Calculated properties

compound & space group & experimental value & theory & bulk modulus B$_0$ [GPa] \\
\hline
AlP (aluminum phosphide) & P$\bar{6}$m2 & AlP (F-43m): bulk modulus = 95 GPa & rev-vdW-DF2 & 51 \\
Zn$_5$CdS$_3$Se$_3$ & P3m1 & - & MACE-MPA-0 (machine-learned potential) & 58 \\
α-cristobalite germanium dioxide & P4$_1$2$_1$2 & GeO2 (amorphous): bulk modulus = 23.9 GPa & r2SCAN+SOC & 21 \\
hexagonal diamond silicon & - & Si (Fd-3m): bulk modulus = 98 GPa (isothermal) & PBEsol & 94 \\
AgNa$_3$O & Pm$\bar{3}$m & - & PBEsol & 31 \\
cubic CaTiO3 & Pm-3m & CaTiO3 (Pnma): bulk modulus = 180.6 GPa (X-ray diffraction in a diamond-anvil cell) & MACE-MPA-0 (machine-learned potential) & 180 \\
NbTaTl$_2$O$_6$ & P4/mmm & - & PBEsol & 198 \\
ZnCd$_3$S$_3$Se & P3m1 & - & LDA & 67 \\
NbSnS4 & P2/m & - & PBE+D3(BJ) & 39 \\
InAl$_3$ & Pm$\bar{3}$m & - & MACE-MPA-0 (machine-learned potential) & 54 \\
SnSi5C6 & P3m1 & - & GFN1-xTB (tight binding) & 201 \\
2H-tungsten ditelluride & - & - & rev-vdW-DF2 & 40 \\